InSbO4 (space group Cmmm, #65) was studied in HSE06+D3, where its formation energy equals -1.6 eV per atom.

Mg2Te3O8 (space group C2/c, #15) was studied in r²SCAN, where its formation energy equals -1.7 eV per atom.

Within r²SCAN, TiIr31 (space group Pm-3m) (no spin) is found to have a formation energy of -0.1 eV per atom.

Within r²SCAN, Be9Nb2Ta (space group R-3m, #166) is found to have a formation energy of -0.3 eV per atom.

As measured, Bi2Ge2Te5 (P-3m1) has a formation enthalpy of -0.2418 eV/atom (powder, 298 K, EMF of concentration cells). trigonal Bi2Ge2Te5 was studied in rev-vdW-DF2, where its formation energy equals -0.2 eV per atom.

Within r2SCAN+rVV10, NbCu3Te4 (space group I-42m, #121) is found to have a formation energy of -0.1 eV per atom.

Sc2CO (space group R-3m, #166) was studied in r2SCAN+rVV10, where its formation energy equals -2.2 eV per atom.

Within GGA-PBEsol, InIrLi2 (space group F-43m, #216) is found to have a formation energy of -0.2 eV per atom.